Calculated properties

Calculations on tetragonal PtCaSi3 (I4mm) with optB86b-vdW yield a formation energy of -0.66 eV/atom.
Calculations on tetragonal Y2NBi (P4/nmm) with PBEsol yield a density of states within about 0.2 eV of the Fermi level of 0.111 states/eV per atom, a shear modulus (Hill average) of 33.03 GPa, a Young's modulus (Hill average) of 86.67 GPa, an elastic constant C11 of 129.5 GPa, an elastic constant C12 of 105.7 GPa and an elastic constant C13 of 25.17 GPa.
Calculations on Mg6Ga2N (Fm-3m) with r2SCAN+D3(BJ) yield a density of states within about 0.4 eV of the Fermi level of 0.368 states/eV per atom.
Calculations on orthorhombic Ru5Ta2W (Fmm2) with PET-OMAD-S (machine-learned potential) yield a formation energy of -0.14 eV/atom.
Calculations on trigonal IrLiSe2 (P-3m1) with r²SCAN yield a lattice constant a of 3.807 Å, a lattice constant c of 5.770 Å, a density of 8.187 g/cm³ and a mean distance to the nearest neighbour of 2.579 Å.
Calculations on hexagonal ZrHf5O6 (P-6) with N12 yield a volume of 12.1 Å³/atom.
Calculations on rhombohedral SnSb2Te4 (R-3m) (-1% [1-100] uniaxial strain) with r2SCAN+rVV10 yield a volume of 32.5 Å³/atom. Experimentally, unstrained SnSb2Te4 (R-3m) has a volume of 31.94 Å³/atom (diffraction).
Calculations on trigonal Ti3S4Te2 (P3m1) with HSE06+D3(BJ) yield a formation energy of -1.33 eV/atom.